According to WC, YbSi (Cmcm, No. 63) (-0.8% uniaxial strain parallel to [100]) (remark: doubtful: the average over energy may be far from the value at the Fermi level itself, and can even change the other way) has an electronic DOS in a window of about ±0.2 eV centered on the Fermi energy of 2.840 states/eV per atom.
At the PBE level, B2 AgMg shows an elastic constant C44 of 49.05 GPa, a Poisson's ratio from the Hill-averaged bulk and shear moduli of 0.306, a speed of sound (longitudinal, polycrystalline) of 4.160 km s⁻¹, a polycrystalline shear wave velocity of 2.200 km s⁻¹ and an elastic Debye temperature θ_D of 276.8 K. In the lab, it shows a C44 of 47.55 GPa (single crystal, 300 K, ultrasonic pulse-echo).
At the RPBE level, a 2D slab of Pb3ICl5 (remark: doubtful) shows an ionization potential (IP) of 6.89 eV.
At the PBEsol level, Cs2AuGaI6 (P4/mmm, No. 123) (remark: doubtful: it includes the strain energy of another functional's geometry) shows a formation enthalpy of -1.13 eV/atom.